Calculated properties

## cubic CaSiO3 perovskite (Pm-3m), -2.25% biaxial strain in the (001) plane, other dimensions held
r2SCANh results
computed minimum direct band gap: 7.668 eV
strain-induced change in total energy: 18.72 meV per atom
direction-averaged in-plane stress σ_ip (positive for tension): -14.87 GPa

## C8H19AlCl2N2 (P21)
rev-vdW-DF2 results
computed minimum direct band gap: 3.978 eV

## rhombohedral Al6BAs7 (R3m)
r2SCAN+D4 results
computed minimum direct band gap: 0.614 eV

## scheelite SrWO4 (I41/a), -1.5% uniaxial strain along [110]
DD-RSH-CAM results
computed minimum direct band gap: 7.746 eV

## rhombohedral rubidium chloride (RbCl) (R3m)
DFT-HSE06 results
computed minimum direct band gap: 6.007 eV
harmonic average of the effective mass of holes over crystal directions: 1.922 m_0
expt.: RbCl (NaCl type, Fm-3m): band gap 8.2 eV

## orthorhombic Ba3Ge4 (Cmmm), -1.5% biaxial strain in the (001) plane
DFT-HSE06 results
computed minimum direct band gap: 0.344 eV

## Sn2Pt3S5Se5 (P3m1), at 2 GPa
r2SCAN+D3(BJ) results
computed minimum direct band gap: 1.088 eV

## trigonal Hf3PtS8 (P-3m1)
HSE06+D3(BJ) results
computed minimum direct band gap: 2.244 eV

## C14H10N4O4 (P-1)
DD-r2SCANH results
computed minimum direct band gap: 6.576 eV

## aluminum monoselenide (AlSe), two-dimensional crystal, +2% biaxial strain in its plane
DFT (LDA) results
computed minimum direct band gap: 2.517 eV

## orthorhombic KNaTa2O6 (Amm2), +3% biaxial strain in the (100) plane
DFT-PBEsol results
computed minimum direct band gap: 2.958 eV

## C10H6Ga2F4N4 (C2/m), -1.5% uniaxial strain along [001]
HSE06+D3(BJ) results
computed minimum direct band gap: 4.956 eV

## tetragonal YNbO4 (I41/a), at 6 GPa
B3PW91 results
computed minimum direct band gap: 5.936 eV
expt.: YNbO4 (C2/c) at ambient pressure: band gap 4.4 eV (transmittance)

## tetragonal Sc3Ga2N5 (I-4m2), on the lattice of In3Ga2N5
DFT-HSE06 results
computed minimum direct band gap: 3.204 eV

## rhombohedral NaYSSe (R3m), +1.5% shear strain between [0001] and [1-100]
DFT-PBEsol results
computed minimum direct band gap: 2.689 eV

## Cd4GeSiO8 (P2/m), +2.4% biaxial strain in the (010) plane, other dimensions held
GW (G0W0@PBE) results
computed minimum direct band gap: 1.313 eV

## LaScO2Se (Cmcm), +3.6% uniaxial strain along [100]
DFT-HSE06 results
computed minimum direct band gap: 3.048 eV
strain-induced change in total energy: 9.997 meV per atom
tension-positive uniaxial stress: 5.104 GPa

## tetragonal barium titanate (BaTiO3) (I4/m)
HSEsol results
computed minimum direct band gap: 3.990 eV
expt.: BaTiO3 (tetragonal, P4mm): smallest direct gap 3.13 eV (single crystal, 298 K, from k^2 extrapolation, optical absorption edge)

## triclinic C16H14IN3Se2 (P1)
vdW-DF-cx results
computed minimum direct band gap: 2.667 eV

## monoclinic In2Ga4SeS5 (Cm), +3.6% shear strain between [010] and [100]
HSE06+D3(BJ) results
computed minimum direct band gap: 1.970 eV

## rhombohedral AgAu3In4O8 (R-3m)
DFT-HSE06 results
computed minimum direct band gap: 1.259 eV

## tetragonal CsNa2NbO4 (I-42m)
DFT-PBEsol results
computed minimum direct band gap: 3.931 eV

## chalcopyrite magnesium silicon phosphide, -3% uniaxial strain along [110]
LAK results
computed minimum direct band gap: 2.120 eV
expt.: unstrained MgSiP2 (chalcopyrite, I-42d): band gap 2.34 eV (UV-vis-NIR transmittance)

## triclinic C6H12Cl2HgN4S3 (P-1)
r2SCAN+rVV10 results
computed minimum direct band gap: 2.417 eV